We ran r2SCAN meta-GGA on K2NiP2 in Cmcm, No. 63 and found that its calculated Kane energy E_P of the lowest direct interband transition is 0.00 eV and its calculated absorption onset relative to the band gap is 0.33 eV.

When Li2PtH6 in Fm-3m, No. 225 is calculated with r2SCAN meta-GGA, the atomic volume is 8.3 Å^3/atom.

We ran r2SCAN meta-GGA on Pd9In2Sn in P4/mmm, No. 123 and found that its fraction of incident solar radiation absorbed by a flat surface is 37 %, its −ε′/ε″ (633 nm) is 0.43, its reflectivity R(λ = 633 nm) is 69 %, its light transmittance τ_v of a layer of thickness 10 nm under daylight illumination is 19 %, its variation of reflectance R with polarisation at 633 nm is 0 points and its median-to-maximum ratio of the plasma frequencies along the three principal axes is 1.

When MgAuBi in F-43m, No. 216 is calculated with r2SCAN meta-GGA, the magnetic moment per atom is 0.00 μB per atom.

We ran DFT (PBE) on Rh2AlSi in Fm-3m, No. 225 and found that its magnetic moment per atom is 0.00 μB per atom.

When Cu3Te2Se in Pmmn is calculated with r2SCAN+rVV10, the median-to-maximum ratio of the plasma frequencies along the three principal axes is 0.38.

When Pb2BrCl3 in R3m, No. 160 is calculated with r2SCAN meta-GGA, the atomic volume is 30.0 Å^3/atom.

We ran r2SCAN+rVV10 on Nb2O2Cl3F in C2, No. 5 and found that its magnetic moment per atom is 0.00 μB per atom.

When Ba15SrTi16O48 in R3m, No. 160 is calculated with r2SCAN+rVV10, the atomic volume is 12.8 Å^3/atom.

We ran r2SCAN meta-GGA on Ca4Cd3 in I4/mmm and found that its formation energy is -0.33 eV per atom.

We ran r2SCAN+rVV10 on Tl2TeBr6 in P4/mnc, No. 128 and found that its atomic volume is 32.4 Å^3/atom. Experiment gives Tl2TeBr6 (P4/mnc) a volume of 33.10 Å³/atom (diffraction).

We ran r2SCAN meta-GGA on Au2Zn2Sn in I4/mmm, No. 139 and found that its crystal density is 11.41 g/cc, its energy above the convex hull of competing phases is 58 meV per atom, its cohesive energy of the solid is 2.74 eV per atom and its electronic density of states at the Fermi level N(E_F) is 0.28 per eV per atom.

When Sn2TeCl2 in C2/m, No. 12 is calculated with r2SCAN+rVV10, the crystal density is 4.83 g/cc and the cohesive energy of the solid is 3.19 eV per atom.

When HAsO2 in P2_1, No. 4 is calculated with evGW0 from r2SCAN, the evGW0 direct band gap is 6.96 eV.

We ran r2SCAN+U on CuCo3O4 in C2/m, No. 12 and found that its formation energy is -1.11 eV per atom.

When KSnAs in P63mc is calculated with derived from G₀W₀@r2SCAN (with r2SCAN's spin-orbit coupling added), the calculated distance of the quasiparticle gap (G₀W₀ with SOC) from 1.7 eV is 0.32 eV.

When Li2PbSnS4 in I-42m, No. 121 is calculated with r2SCAN+rVV10, the formation energy is -0.95 eV per atom.

We ran DD-r2SCANH with spin-orbit coupling on BaTeO3 in Pna2_1, No. 33 and found that its DD-r2SCANH minimum direct gap minus fundamental gap is 0.00 eV.

When Nb2O2IBr3 in P1, No. 1 is calculated with r2SCAN+D4, the calculated Kane energy E_P of the lowest direct interband transition is 0.00 eV.

When NaYF4 in P3 is calculated with r2SCAN+rVV10 (remark: without LO-TO splitting), the highest phonon wavenumber at q = 0 (without LO–TO splitting) is 456 cm⁻¹.

When SbTeI in Pnma, No. 62 is calculated with rev-vdW-DF2, the crystal density is 5.88 g/cc and the energy above the convex hull of competing phases is 11 meV per atom. When it is measured, the density is 5.96 g/cm³ (298 K, X-ray).

We ran r2SCAN meta-GGA on MgBi in P-3m1, No. 164 and found that its crystal density is 6.17 g/cc, its cohesive energy of the solid is 2.18 eV per atom and its electronic density of states at the Fermi level N(E_F) is 0.18 per eV per atom.

We ran HSE06 hybrid DFT on CuIn2Se3I in P1, No. 1 and found that its calculated energy band gap is 1.55 eV.

We ran r2SCAN meta-GGA on CaPd2P2 in I4/mmm, No. 139 and found that its spin polarization P of the electric current (P < 0 for minority spin) is 0.0 %.